Simulation summary

Task: estimate the r2SCAN result for 2H-carborundum (No. 186) (starting prototype: wurtzite).
Answer: V/N 10.4 Å3/atom
In the lab, it shows a volume of 10.34 Å³/atom (diffraction).